First-principles data

Q: What does r2SCAN give for Br1 F2 Na1 [#166]?
A: The average volume per atom is 17.9 Å3/atom.

Q: What does rev-vdW-DF2 give for MgTe [F-43m]?
A: The average volume per atom is 33.9 Å3/atom.
Experiment gives MgTe (P63mc) a volume of 33.00 Å³/atom (diffraction).

Q: What does PBEsol give for CsSrH3 [Pm-3m] (+2% uniaxial strain along [001], other dimensions held)?
A: The mean nearest-neighbour distance is 2.610 Å, the minimum first-shell distance around Cs is 3.396 Å and the longest Cs–X distance (X = first-shell neighbor) is 3.430 Å.

Q: What does LDA give for Ba3CaHf2S8 [P-3m1]?
A: The harmonic mean of the directional hole effective masses is 0.887 mₑ.

Task: estimate the EAM (force field) result for fluorite-type PtAl2 [Fm-3m] (+1% uniaxial strain along [111]).
Answer: energy relative to the unstrained structure -0.398 meV/atom and stress along the uniaxial loading direction (positive for tension) -0.802 GPa

Q: What does HSE06 give for PbBeZn2Se4 [P3m1]?
A: The a-axis length is 3.961 Å, the c-axis lattice parameter is 14.47 Å, the crystallographic density D_x is 5.597 g/cm^3 and the mean nearest-neighbour distance is 2.435 Å.

Q: What does rMS-RPBEl give for Cd1 Pb2 S4 Sn1 [#65]?
A: The energy at which optical absorption first reaches 10 per micrometre is 1.617 eV, the reflectance (589 nm) is 46.63 %, the real part of the complex refractive index at 589 nm is 4.616, the extinction coefficient κ (λ = 589 nm) is 1.749, the real part of the complex refractive index at 193 nm is 1.072 and the extinction coefficient κ (λ = 193 nm) is 1.644.

Q: What does PET-MAD-S 1.6 (machine-learned potential) give for O5 Pd1 Ra1 Sr2 [#71] (uniaxial [010] strain of -1.6%)?
A: The energy relative to the unstrained structure is 1.874 meV/atom and the stress along the uniaxial loading direction (positive for tension) is -2.431 GPa.

Q: What does MACE-MPA-0 (machine-learned potential) give for Cu3 Rh1 Sc4 [#123]?
A: The elastic modulus C44 is 45.85 GPa, the polycrystalline Poisson's ratio ν (Hill average) is 0.289, the aggregate compressional wave velocity V_P is 5.113 km/s, the transverse elastic wave velocity in the polycrystal is 2.783 km/s and the θ_D^el is 358.4 K.

Task: estimate the r²SCAN+rVV10 result for CoSbS3 [C2/m].
Answer: average volume per atom 19.9 Å3/atom

Q: What does HSE06 give for B6 Mg1 V2 [#191] (remark: doubtful: it includes the strain energy of another functional's geometry)?
A: The formation enthalpy is -0.56 eV/atom.

Q: What does r²SCAN+rVV10+SOC give for Au4 Ti1 [#87] (remark: doubtful: the average over energy may be far from the value at the Fermi level itself, and can even change the other way)?
A: The DOS within ~0.2 eV of E_F is 0.611 states/eV per atom.

Q: What does PBEsol give for Co8 In3 Mn4 Zn1 [#221] (under biaxial strain of -0.5% in the (110) plane)?
A: The crystallographic density D_x is 9.348 g/cm^3, the mean nearest-neighbour distance is 2.460 Å, the minimum first-shell distance around Mn is 2.472 Å, the longest Mn–X distance (X = first-shell neighbor) is 2.907 Å and the strain component in the direction normal to (110) is 0.365 %.

Q: What does PBEsol give for Al4 As3 Ga1 P2 [#160]?
A: The formation enthalpy is -0.46 eV/atom.

Q: What does PBEsol give for Ag4 O4 S1 Te1 [#198] (at a pressure of 20 GPa)?
A: The harmonic mean of the directional hole effective masses is 2.087 mₑ.

Task: estimate the HSE06 result for SrCu2O2 [I41/amd] (+2.25% uniaxial strain along [110], other dimensions held).
Answer: mean nearest-neighbour distance 1.973 Å, minimum first-shell distance around O 1.849 Å and longest O–X distance (X = first-shell neighbor) 1.849 Å

Task: estimate the HSE06 result for RuCo2GeSi2 [Amm2] (remark: doubtful).
Answer: average volume per atom 11.7 Å3/atom

Q: What does r2SCAN give for Br5 Cl1 Rb2 Ti1 [#107]?
A: The median photon energy of the optical transitions is 6.044 eV.

Task: estimate the MACE-MPA-0 (machine-learned potential) result for B1 Pt6 Zr2 [#225].
Answer: average volume per atom 15.9 Å3/atom

Q: What does HSE06 give for KTl3I4 [Cmmm]?
A: The calculated lowest direct band-gap energy E_dir is 3.038 eV.

Task: estimate the HSE06+D3(BJ) result for C5H8Cl8Nb2O5 [#14].
Answer: calculated lowest direct band-gap energy E_dir 3.567 eV

Q: What does rev-vdW-DF2 give for 4H-SnS2 (uniaxial [11-20] strain of -1%)?
A: The calculated band gap is 1.01 eV.
In experiments on unstrained SnS2 (4-layer polytype, P63mc), the band gap is 2.22 eV (optical absorption).

Task: estimate the PBEsol result for As2 O6 Ra1 [#162] (remark: without LO-TO splitting).
Answer: highest optical phonon frequency at Γ 714 cm^-1

Task: estimate the MACE-MPA-0 (machine-learned potential) result for FeZn6Ga6 [C2/m] (remark: doubtful: it relaxed to a cell whose proportions differ from the given one's by over 8%).
Answer: incompressibility 64 GPa

Task: estimate the r2SCAN result for Ga2 S1 Ti4 [#12].
Answer: d_avg (Ti site to first-shell neighbours) 2.349 Å

Q: What does PBEsol+DMFT give for CoPd7 [Fm-3m]?
A: The largest long-lived d-shell local moment in the paramagnetic state is 1.946 μB and the largest instantaneous d-shell moment m_inst is 2.009 μB.

Task: estimate the LDA (VWN) result for B1 Eu1 Pd3 [#221].
Answer: net spin moment 1.34 μB per atom

Q: What does r2SCAN give for Bi1 Br6 Cs2 K1 [#225] (remark: doubtful)?
A: The harmonic mean of the directional hole effective masses is 1.885 mₑ.

Task: estimate the PBEsol result for Mn2Fe5In [I4/mmm].
Answer: formation enthalpy 0.16 eV/atom

Q: What does PBEsol give for Cu2 Se2 Te1 Ti1 [#44] (+3% (001) biaxial strain, out-of-plane dimension fixed) (remark: doubtful: the gap is so narrow that the bands may be inverted)?
A: The m_e* is 1.89 mₑ.

Q: What does r2SCAN give for BiNbO4 [I41/amd]?
A: The crystallographic density D_x is 6.454 g/cm^3, the mean nearest-neighbour distance is 1.935 Å, the a-axis length is 7.443 Å, the c-axis lattice parameter is 6.797 Å and the ⟨d_NN⟩ (Nb site, 4-fold coordination) is 1.848 Å.
As measured, BiNbO4 (phase not stated) has a density of 7.297 g/cm³ (from XRD lattice parameters).

Q: What does HSE06+D3(BJ) give for C16H22Br6F2As2Sn [#2]?
A: The formation enthalpy is -0.28 eV/atom.